{"compound": "Nb2VN3", "space_group": "Cm", "system": "+2% uniaxial strain along [001]", "method": "GGA-PBE", "mean atomic volume [Å3/atom]": 10.3}
{"compound": "W2MoN3", "space_group": "#155", "system": "R32 ordering, 58% unlike pairs", "method": "GGA-PBE", "remark": "doubtful: it includes the strain energy of another functional's geometry", "relative energy vs. the R32 ordering with 67% heteroatomic pairs [meV atom⁻¹]": -2.414}
{"compound": "Mn2Co2N", "space_group": "Cmmm", "method": "GGA-PBEsol", "net spin moment [μ_B/atom]": 1.32}
{"compound": "Si4GeC3", "space_group": "#215", "method": "GGA-PBE", "formation energy from the elements [eV atom⁻¹]": 0.23}
{"compound": "BaTiO3", "space_group": "#148", "method": "GGA-PBE", "density ρ [g/cm3]": 5.202, "average nearest-neighbour interatomic distance [Å]": 2.059, "a [Å]": 5.497, "lattice parameter c [Å]": 17.06, "mean distance between the barium site and the 6 closest atoms [Å]": 2.740, "experiment": "BaTiO3 (P4mm): density = 6.017 g/cm³ (theoretical (fully dense) density)"}
{"compound": "Nb2Mo2S7Se", "space_group": "#156", "method": "PBE+D3(BJ)", "density ρ [g/cm3]": 5.174, "average nearest-neighbour interatomic distance [Å]": 2.443, "a [Å]": 3.237, "lattice parameter c [Å]": 24.10, "mean distance between the niobium site and the 6 closest atoms [Å]": 2.478}
{"compound": "Zn2SeTe", "space_group": "#6", "method": "GGA-PBE", "directionally averaged hole effective mass (harmonic mean) [m_e]": 0.222}
{"compound": "CdPtCl6", "space_group": "#166", "method": "PBE+D3(BJ)", "formation energy from the elements [eV atom⁻¹]": -0.73}
{"compound": "ScYN2", "space_group": "#123", "method": "GGA-PBEsol", "density ρ [g/cm3]": 5.236, "average nearest-neighbour interatomic distance [Å]": 2.337, "a [Å]": 3.314, "lattice parameter c [Å]": 4.674, "mean distance between the yttrium site and the 6 closest atoms [Å]": 2.341}
{"compound": "TiCo2Be", "space_group": "#225", "method": "GGA-PBE", "remark": "doubtful", "density of states N(E) averaged over approximately E_F ± 0.2 eV [states/eV per atom]": 0.167}
{"compound": "RhCoAl2", "space_group": "P4/mmm", "method": "r²SCAN", "net spin moment [μ_B/atom]": 0.09}
{"compound": "HfV2C3", "space_group": "#12", "method": "SevenNet-l3i5 (machine-learned potential)", "mean atomic volume [Å3/atom]": 10.1}
{"compound": "LaNi2Ge2", "space_group": "#139", "system": "cell parameters taken from LaNi2P2", "method": "GGA-PBE", "density of states N(E) averaged over approximately E_F ± 0.2 eV [states/eV per atom]": 0.795, "directionally averaged bare plasma frequency [eV]": 4.682, "free-carrier plasma energy in the ab plane [eV]": 4.162, "c-axis unscreened plasma energy [eV]": 5.579, "orientation-averaged ρλ product [10⁻¹⁶ Ω m²]": 10.62, "ρλ perpendicular to the c-axis [10⁻¹⁶ Ω m²]": 11.88}
{"compound": "Na2BaMgPNO8", "space_group": "P3", "system": "+3.6% uniaxial strain along [11-20]", "method": "WC", "m_e* [m_e]": 0.61}
{"compound": "GaSe", "system": "nanosheet, biaxially strained in plane by +1.5%", "method": "PBEsol+D3", "calculated bandgap [eV]": 1.82}
{"compound": "LaNiIn3", "space_group": "#221", "method": "GGA-PBE", "mean atomic volume [Å3/atom]": 23.2}
{"compound": "RbI", "space_group": "#225", "system": "cell parameters taken from KI", "method": "PBE+D3(BJ)", "m_e* [m_e]": 0.31, "experiment": "unstrained RbI (Fm-3m): electron mass = 0.72 m_e (polaron mass, cyclotron resonance)"}
{"compound": "W2MoO9", "space_group": "Cmmm", "system": "+0.75% biaxial strain in the (001) plane", "method": "DFT-LDA", "calculated bandgap [eV]": 0.00}
{"compound": "Nb2FeNiS2", "space_group": "#6", "method": "GGA-PBEsol", "remark": "doubtful: it includes the strain energy of another functional's geometry", "formation energy from the elements [eV atom⁻¹]": -0.52}
{"compound": "MgNi2P", "space_group": "#62", "method": "r²SCAN", "mean atomic volume [Å3/atom]": 12.5}
{"compound": "Cs2AgCrCl6", "space_group": "P-3m1", "system": "-2% uniaxial strain along [11-20]", "method": "HSE", "net spin moment [μ_B/atom]": 0.30}
{"compound": "NbW2CN2", "space_group": "#156", "system": "pressurized to 8 GPa", "method": "BLYP", "density of states N(E) averaged over approximately E_F ± 0.4 eV [states/eV per atom]": 0.512}
{"compound": "W2ReS5Se", "system": "nanosheet", "method": "PW91", "net spin moment [μ_B/atom]": 0.05}
{"compound": "CoNi3Ge2Si2", "space_group": "#25", "system": "-3.6% [010] uniaxial strain", "method": "GGA-PBEsol", "density of states N(E) averaged over approximately E_F ± 0.4 eV [states/eV per atom]": 0.386, "energy relative to the unstrained structure [meV atom⁻¹]": 0.578, "longitudinal stress in uniaxial tension (+) or compression (−) [GPa]": -0.057}
{"compound": "InGa7Te3Se5", "space_group": "#156", "method": "DFT-LDA", "mean atomic volume [Å3/atom]": 26.4}
{"compound": "TaVCN", "space_group": "P4/mmm", "method": "PET-OMat-S (machine-learned potential)", "bulk modulus [GPa]": 283}
{"compound": "NbRuMo", "space_group": "#156", "method": "MACE-MPA-0 (machine-learned potential)", "remark": "without LO-TO splitting", "highest Γ-point phonon frequency [cm-1]": 210}
{"compound": "CdHgTe2", "space_group": "#156", "method": "MACE-MPA-0+D3(BJ) (machine-learned potential)", "mean atomic volume [Å3/atom]": 35.1}
{"compound": "CdHgSTe", "space_group": "#156", "method": "Stillinger-Weber (force field)", "Voigt–Reuss–Hill shear modulus [GPa]": 20.67, "isotropic Young's modulus in the Voigt–Reuss–Hill (VRH) scheme [GPa]": 54.63, "second-order elastic constant C11 [GPa]": 78.81, "second-order elastic constant C12 [GPa]": 39.48, "second-order elastic constant C13 [GPa]": 34.36, "second-order elastic constant C33 [GPa]": 85.63}
{"compound": "ZnSe", "space_group": "#129", "system": "-3% isotropic strain within the (001) plane", "method": "r2SCAN+D3(BJ)", "mean atomic volume [Å3/atom]": 21.8, "experiment": "unstrained ZnSe (F-43m): volume = 22.55 Å³/atom (diffraction)"}
{"compound": "CuGa", "space_group": "#221", "method": "GGA-PBEsol", "density of states N(E) averaged over approximately E_F ± 0.2 eV [states/eV per atom]": 0.354, "average Fermi velocity [10⁵ m/s]": 10.51}
{"compound": "Li9Ge4", "space_group": "#194", "system": "+2.4% [0001] uniaxial strain", "method": "revPBE+D3(BJ)", "density of states N(E) averaged over approximately E_F ± 0.4 eV [states/eV per atom]": 0.210}